Task: estimate the SevenNet-l3i5 (machine-learned potential) result for a zinc-on-aluminum substitution (site 2 of 5) in Ru-Pt-Ni-Al compound RuPtNi₃Al₅ in P4mm (1 in 20).
Answer: substitution energy 0.72 eV

Task: estimate the r2SCAN-L result for the neutral iridium self-interstitial in Ir₆YGe₃Si in P6̄m2 (33-atom cell, from the pure elements) (remark: doubtful: it includes the strain energy of another functional's geometry).
Answer: formation energy 4.29 eV

Task: estimate the r²SCAN result for Mg substituting for Ta in TaCr2 in Fd-3m (1 in 8).
Answer: lattice constant a 6.887 Å, mean distance from the doped site to its 16 nearest neighbours 2.875 Å and change in volume per atom -0.268 %

Q: What does BEEF-vdW give for epsilon-dititanium nitride(110) (13.9 Å film)?
A: The density of states within about 0.2 eV of the Fermi level is 0.750 states/eV per atom.

Q: What does HSE give for Hf5BN4 in I4/m?
A: The density of states within about 0.4 eV of the Fermi level is 0.204 states/eV per atom.

Q: What does DFT-LDA give for a (010)-oriented surface of In-Au-Sn-Bi compound InAu₂SnBi in C2/m (8.9 Å film) (remark: doubtful)?
A: The density of states within about 0.2 eV of the Fermi level is 0.306 states/eV per atom.

Q: What does HISS+SOC give for LaTiO₃ (lanthanum titanium trioxide) in C2/m (remark: doubtful)?
A: The calculated smallest direct gap is 0.560 eV.
Experimentally, LaTiO3 (Pnma) has a band gap of 0.1 eV (300 K, optical conductivity).

Q: What does GGA-PBEsol give for Mg2CdSe2Te in Cmc21?
A: The hole mass (harmonic mean over directions) is 0.422 m_e, the shear modulus (Hill average) is 13.73 GPa, the Young's modulus (Hill average) is 37.39 GPa, the Poisson's ratio (Hill average) is 0.362 and the longitudinal speed of sound in a polycrystal is 3.847 km/s.

Q: What does PET-OMat-S (machine-learned potential) give for MnIrSn in F-43m?
A: The volume is 19.3 Å³/atom.
Measurements on it find a volume of 19.69 Å³/atom (diffraction).

Q: What does DFT-LDA give for Hf2SnGeO8 in I-4m2 (remark: doubtful)?
A: The hole mass (harmonic mean over directions) is 1.550 m_e.

Q: What does r²SCAN give for the K-Na-Zn-Sn compound K₃NaZn₂Sn₂ in Pm?
A: The lattice constant a is 6.494 Å, the lattice constant b is 6.085 Å and the lattice constant c is 6.965 Å.

Task: estimate the mBEEF result for the (010) surface of Pd5Au in C2/m (16.6 Å film).
Answer: work function 4.75 eV